DFT results

IrPd12Au3Sb16 (space group P-3m1); r2SCAN; mean atomic volume: 21.1 A^3/atom
Sc3SbTe3 (space group P-3); r²SCAN+rVV10; mean atomic volume: 28.4 A^3/atom
Hf4Ta2TlB8Bi (space group C2/c); r2SCAN; mean atomic volume: 14.4 A^3/atom
ScGa3 (space group P63/mmc); r2SCAN; mean atomic volume: 17.1 A^3/atom [measured: ScGa3 (Pm-3m): volume 17.17 Å³/atom (diffraction)]
BaIr2S4 (space group P21/m); r2SCAN; mean atomic volume: 22.5 A^3/atom
Y2CrO6 (space group P21/m); r2SCAN; mean atomic volume: 13.3 A^3/atom
ScS2 (space group C2/m); r2SCAN; mean atomic volume: 19.7 A^3/atom
Cs2MgSiTe4 (space group I-42m); r²SCAN+rVV10; mean atomic volume: 37.2 A^3/atom
Ca2YTh3Sb6 (space group C2/c); r2SCAN; mean atomic volume: 32.2 A^3/atom
Ta7Rh21Pt12 (space group P-6m2); PBEsol; mean atomic volume: 14.5 A^3/atom
Hf2SnO5 (space group P21/c); r2SCAN; mean atomic volume: 13.1 A^3/atom
MgGeTeO6 (space group P-31c); r²SCAN+rVV10; mean atomic volume: 10.7 A^3/atom
CsLiAl4Sb2Te4 (space group I-4m2); optB86b-vdW; mean atomic volume: 31.9 A^3/atom
Lu2C (space group P-3m1); r²SCAN+D4; mean atomic volume: 20.6 A^3/atom
K2Cu7Sn2O12 (space group C2/m); r²SCAN+U+rVV10; mean atomic volume: 14.1 A^3/atom
Al4Si2C5 (space group P21/c); HSEsol; mean atomic volume: 10.9 A^3/atom